Computed values

With PET-OMAD-S (machine-learned potential), we obtain for substitutional Br on the Te site (site 1 of 2) in Hf4SnSe8Te2 in No. 156 (1 in 6) (remark: doubtful: it includes the strain energy of another functional's geometry) a substitution energy E_sub of -0.96 eV. Calculations on the (110) surface of V3Ru in Fm-3m (8.4 Å film) with r2SCAN meta-GGA yield a surface energy per unit area of 3.02 J m⁻². With OFR2, we obtain for WRhPt in Imm2 an electronic density of states near the Fermi level (within about 0.2 eV) of 0.586 states/eV per atom and a mean carrier speed at the Fermi energy of 5.768 10⁵ m/s. Calculations on substitutional Hg on the Ga site in Ca4Ag2InGa in No. 166 (1 in 4) with HSE06 hybrid DFT yield a substitution energy E_sub of -0.34 eV. Calculations on CoPtPdNi (100) in No. 119 (3.8 Å film) with PET-OMat-S (machine-learned potential) yield a surface energy per unit area of 1.84 J m⁻². With r2SCAN meta-GGA, we obtain for β-RbCrCl3 (100) (12.0 Å film) (remark: not the ground state) an electron affinity (EA) of 2.84 eV. Calculations on an ultrathin sheet of CaOBr in No. 12 (2 layers) with HSE06+D3 yield a mean nearest-neighbour distance of 2.247 Å, a thickness d from the bottommost to the topmost atom of 15.56 Å and a mean interlayer d-spacing of 9.460 Å. With vdW-DF-C09, we obtain for substitutional Cu on the Mg site in Mg2Pt9Ag in No. 123 (1 in 4) an electronic density of states near the Fermi level (within about 0.4 eV) of 0.815 states/eV per atom. With DFT-LDA, we obtain for substitutional Li on the Co site in TiCoSi in No. 189 (1 in 9) an electronic density of states near the Fermi level (within about 0.4 eV) of 0.729 states/eV per atom. With HSE06 hybrid DFT, we obtain for a neutral Sn vacancy (site 2 of 4) in AuCu5Sn4 in P1 (30-atom cell, from the pure elements) (remark: doubtful: it includes the strain energy of another functional's geometry) a defect formation enthalpy ΔH_f of -0.16 eV. With r2SCAN meta-GGA, we obtain for the neutral Si self-interstitial in Ag2SiTe3 in No. 14 (24-atom cell, from the pure elements) a defect formation enthalpy ΔH_f of 1.73 eV. With HSE06 hybrid DFT, we obtain for 4H-SiC (10-10) in No. 186 (8.0 Å film, hydrogen-capped) a VBM depth below vacuum of 5.62 eV. Calculations on Ti5C4O (001) in No. 71 (15.2 Å film) with BEEF-vdW yield an electronic density of states near the Fermi level (within about 0.2 eV) of 0.283 states/eV per atom. With r2SCAN meta-GGA, we obtain for substitutional Sb on the Pb site in a sheet of CaPb2O2Cl2 (1 in 10) a net μ_spin per cell of 1 μ_B and a largest on-site spin moment of 0.134 μ_B. With r2SCAN meta-GGA, we obtain for substitutional N on the O site (1-fold site) in SrCaS2O8 in No. 164 (1 in 24) a net μ_spin per cell of 1 μ_B and a largest on-site spin moment of 0.508 μ_B. Calculations on a neutral vacant P site (next to 4 Ga) in In2Ga3P5 in No. 119 (30-atom cell, from the pure elements) with DFT (PBEsol) yield a defect formation enthalpy ΔH_f of 3.50 eV. Calculations on Zn substituting for In (12-fold site) in YAgIn5 in P4/mmm (1 in 20) with HSE06 hybrid DFT yield an electronic density of states near the Fermi level (within about 0.4 eV) of 0.356 states/eV per atom. With r2SCAN meta-GGA, we obtain for Ba3SiI2 in No. 70 a unit-cell parameter a of 10.15 Å, a b of 14.18 Å and a cell parameter along the c axis of 29.76 Å. In experiments on Ba3SiI2 (Fddd), a = 10.057, b = 14.064, c = 29.526 Å (diffraction, on the paper's own axes). With DFT (PBEsol), we obtain for Fe2Pd7 in Fmmm (remark: without LO-TO splitting) a highest optical phonon frequency at Γ of 232 cm⁻¹. With MACE-MPA-0 (machine-learned potential), we obtain for MgLa2PtO6 in P21/c a bulk modulus B of 140 GPa. Calculations on SnPo (110) in No. 216 (12.7 Å film) with HSE06 hybrid DFT yield an electron affinity (EA) of 4.23 eV. Calculations on CuAlSSe (010) in No. 9 (11.5 Å film) with DFT-LDA yield an electron affinity (EA) of 4.00 eV. With r2SCAN meta-GGA, we obtain for Sc2Fe3Al in No. 194 (remark: doubtful) a lowest zone-center optical phonon frequency (negative if imaginary) of 115.5 cm⁻¹. With DFT (PBEsol), we obtain for La2ScTe2S2 in No. 139 an enthalpy of formation of -1.81 eV per atom. Calculations on substitutional As on the Sn site in Hf3Zr3MnSn2 in No. 189 (25% As) with DFT-LDA yield an electronic density of states near the Fermi level (within about 0.4 eV) of 1.012 states/eV per atom. With DFT (PBEsol), we obtain for Cu2SiSeTe2 (010) in No. 36 (7.0 Å film) a surface energy per unit area of 0.11 J m⁻². With DFT (PBEsol), we obtain for CoPt4 (110) in No. 87 (4.3 Å film) a magnetic moment of 0.68 Bohr magnetons per atom. With r2SCAN+SOC, we obtain for ScAgZn2 (110) in No. 216 (4.5 Å film) (remark: doubtful) an electronic density of states near the Fermi level (within about 0.2 eV) of 0.503 states/eV per atom. Calculations on Fe2Co3Ge in No. 164 with DFT-LDA yield an electronic density of states near the Fermi level (within about 0.2 eV) of 1.161 states/eV per atom, a degree of spin polarisation around E_F of -61.25 % and a largest on-site spin moment of 2.589 μ_B. With r2SCAN meta-GGA, we obtain for substitutional Zr on the Hf site (site 2 of 2) in Hf4SnAsN2 in No. 187 (1 in 16) a unit-cell parameter a of 3.342 Å, a cell parameter along the c axis of 13.21 Å, a mean dopant–neighbour distance over the 3 closest atoms of 2.327 Å and a relative change in mean atomic volume of 0.316 %. With HSE06 hybrid DFT, we obtain for a neutral Ga-on-Al antisite in BeGaAlTe4 in No. 82 (35-atom cell) a computed largest E_g near the Fermi energy of 1.752 eV and a computed occupied-unoccupied gap of 1.752 eV. With HSE06 hybrid DFT, we obtain for substitutional Nb on the Hf site (8-fold site) in Hf5Sn3 in No. 193 (1 in 20) an electronic density of states near the Fermi level (within about 0.4 eV) of 0.436 states/eV per atom.